First-principles data

Q: What does PBEsol give for hexagonal Ga$_{6}$ScY$_{2}$ in P6/mmm?
A: The mean atomic volume is 19 Å3/atom.

Task: estimate the PET-OMat-S+D3(BJ) (machine-learned potential) result for cubic CoCaNaH$_{6}$ in F$\bar{4}$3m.
Answer: mean atomic volume 9 Å3/atom

Task: estimate the SevenNet-l3i5 (machine-learned potential) result for monoclinic Au$_{2}$AgO$_{2}$ in C2/m.
Answer: mean atomic volume 18 Å3/atom

Q: What does GFN1-xTB (tight binding) give for monoclinic W$_{2}$Mo$_{2}$Se$_{7}$S in Cm (-1.5% uniaxial strain along [001]) (remark: doubtful: it relaxed to a cell whose proportions differ from the given one's by over 8%)?
A: The mean atomic volume is 19 Å3/atom.

Q: What does mBEEF give for orthorhombic AlWO$_{4}$ in Cmmm (+2.4% biaxial strain in the (010) plane)?
A: The mean atomic volume is 10 Å3/atom.
In the lab, unstrained AlWO4 (C2/m) shows a volume of 9.78 Å³/atom (diffraction).

Task: estimate the MS1 result for NaRuF6 in R-3 (+1% biaxial strain in the (0001) plane).
Answer: mean atomic volume 16 Å3/atom

Task: estimate the SG4 result for orthorhombic Mg$_{3}$GeO in Imma (remark: doubtful).
Answer: mean atomic volume 15 Å3/atom

Q: What does HSE06 give for hexagonal Zn$_{2}$BeSTe$_{2}$ in P6$_{3}$mc?
A: The mean atomic volume is 24 Å3/atom.

Task: estimate the PBEsol result for wurtzite InSb.
Answer: mean atomic volume 35 Å3/atom
As measured, InSb (F-43m) has a volume of 33.98 Å³/atom (diffraction).

Q: What does vdW-DF2 give for monoclinic Cu$_{2}$RbCs$_{3}$AsP in Pm?
A: The mean atomic volume is 36 Å3/atom.

Task: estimate the SevenNet-0 (machine-learned potential) result for tetragonal Os$_{2}$LaSi$_{2}$ in I4/mmm.
Answer: mean atomic volume 18 Å3/atom

Q: What does HSE06 give for Nb3Pd2 in I4/mmm (+3% biaxial strain in the (001) plane)?
A: The mean atomic volume is 17 Å3/atom.